{"formula": "ZnBe2Se3 (zinc beryllium selenide)", "sg": "P3m1, no. 156", "xc": "r²SCAN", "magnetic moment per atom [μ_B/atom]": 0.0}
{"formula": "ErNiZnSi2 (erbium nickel zinc silicide)", "sg": "I-4m2, no. 119", "xc": "phonons alone in r2SCAN, at 300 K", "electron MFP at 300 K [nm]": 17.3}
{"formula": "Mo3Te2Se4", "sg": "C2/c, no. 15", "case": "temperature: 900, bands: hse06, carriers: electrons, doping: 19", "xc": "phonons at Γ and the response to a field (r2SCAN+rVV10)", "relative permittivity ε_r (static, AMSET input)": 14.3, "polar phonon effective energy ħω_eff [meV]": 30}
{"formula": "PaRhGe (protactinium rhodium germanide)", "sg": "Pnma, no. 62", "xc": "r²SCAN", "calculated VBM–CBM gap [eV]": 0.0}
{"formula": "Ba2Nb5V3O12 (barium niobium vanadium oxide)", "sg": "Cmmm, no. 65", "xc": "r²SCAN", "formation energy per atom [eV per atom]": -2.7}
{"formula": "Cr3Te5 (chromium telluride)", "sg": "Pm-3m, no. 221", "xc": "SCAN", "average volume per atom [A^3/atom]": 26}
{"formula": "YOF", "sg": "P-4", "xc": "r²SCAN", "mass density [g/cm^3]": 5.08, "energy above the lowest-energy combination of other phases [meV per atom]": 33, "cohesive energy E_c [eV per atom]": 6.77, "experiment": "YOF (phase not stated): density = 5.18 g/cm³"}
{"formula": "La3GaO6 (lanthanum gallium oxide)", "sg": "Cmc21, no. 36", "xc": "r²SCAN", "average volume per atom [A^3/atom]": 16}
{"formula": "rocksalt titanium nitride", "xc": "r²SCAN", "elastic shear modulus [GPa]": 202, "elastic modulus [GPa]": 495, "experiment": "shear modulus = 176.2 GPa, Young's modulus = 450 GPa (298 K)"}
{"formula": "LaZnSnAs (lanthanum zinc tin arsenide)", "sg": "I4/mmm, no. 139", "xc": "r2SCAN+rVV10", "elastic shear modulus [GPa]": 34, "elastic modulus [GPa]": 87}
{"formula": "GaAlSb2", "sg": "P-4m2", "xc": "HSEsol", "magnetic moment per atom [μ_B/atom]": 0.0}
{"formula": "copper(I) azide", "sg": "I41/amd, no. 141", "xc": "HSE06+D3", "formation energy per atom [eV per atom]": 0.7, "experiment": "formation enthalpy = 281 kJ/mol, or 0.728 eV per atom"}